Formula	Space group	System	experiment	Theory	Remark	Result
ordered GeS$_{0.25}$Se$_{0.75}$	#25	-	-	PET-OMAD-S (machine-learned potential)	doubtful: it includes the strain energy of another functional's geometry	heat of formation -0.2 eV per atom
Al4AsN3	P-43m	-	-	PBE+D3(BJ)	doubtful: it includes the strain energy of another functional's geometry	heat of formation -0.9 eV per atom
ordered In$_{0.25}$Ga$_{0.75}$As	#115	-	-	DFT-PBEsol	-	heat of formation -0.3 eV per atom
M'-type TaYO$_4$	-	+3% biaxial strain in the (100) plane, other dimensions held	-	DFT-PBEsol	-	directional harmonic mean hole mass ⟨1/m$_h$*⟩⁻¹ 2.086 m_e; energy difference ΔE with respect to the unstrained lattice 20.43 meV per atom; avg. in-plane stress (+ = tension) 8.531 GPa
GeHfO$_4$	#65	-2.4% uniaxial strain along [001]	-	DFT-PBE	without LO-TO splitting	highest phonon wavenumber at q = 0 (without LO–TO splitting) 790 cm^-1
Hf$_5$SiN$_8$	#166	-	-	AM05	doubtful: it includes the strain energy of another functional's geometry	heat of formation -1.6 eV per atom
α-Ti	P63/mmc	+4.5% uniaxial strain along [11-20], other dimensions held	-	DFT-PBEsol	-	mean density of states in a window of roughly ±0.2 eV centred on E$_F$ 1.162 states/eV per atom; ⟨v$_F$⟩ 2.627 10⁵ m/s; uniaxial tensile stress (negative in compression) 6.724 GPa
Be3PBi	Pmm2	-	-	LAK	-	mean density of states in a window of roughly ±0.2 eV centred on E$_F$ 0.144 states/eV per atom
NiPdGeSi	#26	-1% biaxial strain in the (001) plane	-	DFT-PBE	-	average volume per atom 14 Å3/atom
LiNiLa$_2$Sb$_4$	#115	+1% biaxial strain in the (100) plane	-	DFT-PBE	-	mean density of states in a window of roughly ±0.2 eV centred on E$_F$ 0.434 states/eV per atom; energy difference ΔE with respect to the unstrained lattice 1.777 meV per atom; avg. in-plane stress (+ = tension) 1.097 GPa
Nb$_2$C	#164	+0.5% biaxial strain in the (0001) plane	-	DFT-PBE	-	average volume per atom 14 Å3/atom
Ag	Im-3m	-	Ag (Fm-3m): volume = 16.87 Å³/atom (diffraction)	EAM (force field)	-	average volume per atom 18 Å3/atom